DFT results

| Formula | Symmetry | Case | measured | Theory | Remark | Result |
|---|---|---|---|---|---|---|
| RuWO₄ | #113 | neutral O vacancy (V_O) (next to 1 Ru and 2 W), 24-atom supercell | - | r²SCAN | - | D(E) averaged from about 0.4 eV below to about 0.4 eV above E_F 0.205 states/eV per atom |
| Ga₂CO | #156 | (112̄0) facet, d_slab = 8.3 Å | - | GGA-PBEsol | doubtful | D(E) averaged from about 0.2 eV below to about 0.2 eV above E_F 0.099 states/eV per atom |
| Ge₃Si₃N₈ | #174 | substitutional S impurity at the N site (S_N) (next to 2 Ge and 1 Si), 1 in every 16 substituted | - | r²SCAN | - | calculated largest energy gap near the Fermi level 1.533 eV; calculated E_gap (HOMO-LUMO) 0.370 eV |
| Co₂CaP₂ | #139 | (100) facet, d_slab = 5.7 Å | - | r²SCAN | - | work function 4.1 eV |
| LiIO₃ (lithium iodate) | #173 | neutral Li on the I site (Li_I), 30-site supercell, all Δμ = 0 relative to the elemental phases | - | SCAN | doubtful: it includes the strain energy of another functional's geometry | ΔE_f 3.4 eV |
| NaH (sodium hydride) | #225 | (001) facet, d_slab = 7.2 Å | - | HSE06@PBE | - | calculated energy gap 4.1 eV |
| Si₂GeSn | #115 | substitutional Bi impurity at the Sn site (Bi_Sn), doped at 1 in 8, biaxially strained by +0.75% in the (001) plane | - | GGA-PBE | doubtful | substitution energy 1.0 eV |
| AlGa₂Li₃O₆ | #12 | - | - | MACE-MPA-0+D3(BJ) (machine-learned potential) | - | K_0 156 GPa |
| HfSnGeSiO₈ | #47 | - | - | GGA-PBE | - | volume per atom 11 Å3/atom |
| Pd | - | (111) film, about 13 Å thick | - | GGA-PBE | - | D(E) averaged from about 0.2 eV below to about 0.2 eV above E_F 2.175 states/eV per atom |
| Ti₂CN | #123 | (110) facet, d_slab = 8.5 Å | - | GGA-PBEsol | - | mean nearest-neighbour distance 2.059 Å; distance between the top and bottom atomic planes of the slab 6.495 Å; separation of the closest pair of atoms 1.973 Å |
| Rb2LiFeF6 | P-3m1 | (11-20) surface, 9.1 Å film | - | MACE-MPA-0+D3(BJ) (machine-learned potential) | - | E_surf 0.5 J m-2 |
| HgP₄ | #14 | neutral P vacancy (V_P) (next to 2 P), P-rich case, periodic cell with 40 atoms | - | r2SCAN+D3(BJ)-ATM | doubtful: it includes the strain energy of another functional's geometry | ΔE_f 1.5 eV |
| AlInCu₂O₄ | #10 | substitutional As impurity at the O site (As_O) (next to 2 Al, 1 Cu and 1 In), dopant: As, 12.5% | - | LDA | - | unit-cell edge length a 5.451 Å; b-axis length 3.115 Å; unit-cell parameter c 6.228 Å; mean dopant–neighbour distance over the 4 closest atoms 2.454 Å; change in average atomic volume 5.390 % |
| Ge₂Si₃ | #160 | substitutional As impurity at the Si site (As_Si) (site 5 of 6), 1 in every 24 substituted | - | LDA | doubtful: it includes the strain energy of another functional's geometry | substitution energy 0.4 eV |
| KO₃Br | #160 | - | volume 16.95 Å³/atom (diffraction) | GGA-PBEsol | - | volume per atom 17 Å3/atom |
| WGeSi | Cmcm | neutral W vacancy, 36-atom cell | - | GGA-PBE | - | D(E) averaged from about 0.4 eV below to about 0.4 eV above E_F 0.165 states/eV per atom |
| ReMo₃S₈ | #25 | substitutional Cl impurity at the S site (Cl_S) (site 4 of 4), dopant: Cl, 6.25% | - | PBE+D3(BJ) | - | unit-cell edge length a 3.129 Å; b-axis length 12.11 Å; unit-cell parameter c 5.441 Å; mean dopant–neighbour distance over the 3 closest atoms 2.503 Å; change in average atomic volume 0.181 % |
| Ta₂NbTi₂C₅ | #160 | substitutional P impurity at the C site (P_C) (site 3 of 5), dopant: P, 5% | - | LDA | - | D(E) averaged from about 0.4 eV below to about 0.4 eV above E_F 0.316 states/eV per atom |
| rutile germanium oxide | #136 | (100) facet, d_slab = 4.4 Å | bulk GeO2 (rutile, P42/mnm): band gap 4.68 eV (10 K, optical absorption) | HSE03 | - | calculated energy gap 4.1 eV |
| HfGe₂SiO₈ | #65 | - | - | GGA-PBEsol | - | shear modulus (VRH average) 133.3 GPa; VRH Young's modulus 336.6 GPa; polycrystalline Poisson's ratio ν (Hill average) 0.263 |
| Al₃GaZn₂O₈ | #8 | neutral Zn vacancy (V_Zn) (site 2 of 2), 28-atom supercell | - | GGA-PBE | - | calculated largest energy gap near the Fermi level 2.775 eV; calculated E_gap (HOMO-LUMO) 0.000 eV |
| SnSi11 | C2 | - | - | GGA-PBE | - | orientationally averaged effective hole mass (harmonic average) 0.211 m_0 |
| W₂ZrHf₂N₅ | #44 | - | - | LDA | - | D(E) averaged from about 0.4 eV below to about 0.4 eV above E_F 0.315 states/eV per atom |